Calculated properties

tetragonal Al4Ni3Co in P4/mmm, -1.5% biaxial strain in the (001) plane
functional: PET-OMat-S (machine-learned potential)
volume: 11.9 Å3/atom

hexagonal tungsten mononitride in P6_3mc
functional: PBEsol
volume: 11.5 Å3/atom
experiment: WN (P-6m2): volume = 10.23 Å³/atom (diffraction)

rhombohedral strontium nitride bromide in R-3m
functional: PBE
volume: 25.1 Å3/atom
experiment: volume = 24.37 Å³/atom (diffraction)

rhombohedral CdGeBr6 in R3
functional: PBE+D3(BJ)
volume: 29.6 Å3/atom

hexagonal indium monotelluride in P6_3/mmc
functional: LDA
volume: 33.7 Å3/atom
experiment: InTe (Fm-3m): volume = 29.22 Å³/atom (diffraction)

orthorhombic Zn3CaO4 in Amm2, -2% biaxial strain in the (010) plane
functional: rigid-ion Morse (force field)
volume: 13.5 Å3/atom

rhombohedral ferric oxide in R-3c
functional: LDA
volume: 8.2 Å3/atom
experiment: Fe2O3 (C2/c): volume = 10.07 Å³/atom (293 K, diffraction)

monoclinic Al5PAs3Sb in Cm
functional: r²SCAN
volume: 23.6 Å3/atom

TiNiSi-type CoMnSi
functional: CHGNet 0.3.0 (machine-learned potential)
volume: 11.9 Å3/atom
experiment: volume = 12.27 Å³/atom (diffraction)

tetragonal TaScBa2O6 in P4/mmm, -1.2% biaxial strain in the (001) plane
functional: PBE
volume: 14.1 Å3/atom

hexagonal NiMg2 in P6_222, at 5 GPa
functional: EAM (force field)
remark: doubtful: it relaxed to a cell whose proportions differ from the given one's by over 8%
volume: 17.9 Å3/atom
experiment: NiMg2 (P6222) at ambient pressure: volume = 17.25 Å³/atom (diffraction)

trigonal AlGaNAs in P3m1
functional: LDA
volume: 15.8 Å3/atom

hexagonal ReMoSe4 in P-6m2
functional: PBE+D3(BJ)
volume: 19.3 Å3/atom

hexagonal silicon carbide in P6_3/mmc, -2% uniaxial strain along [11-20]
functional: non-SCC DFTB (tight binding)
volume: 11.4 Å3/atom
experiment: unstrained SiC (R3m): volume = 10.33 Å³/atom (diffraction)

cubic BST50 in Fm-3m, +1.5% biaxial strain in the (001) plane
functional: PBEsol
volume: 12.5 Å3/atom

rhombohedral NbCrCSi in R3m, at 4.5 GPa
functional: PBEsol
volume: 11.9 Å3/atom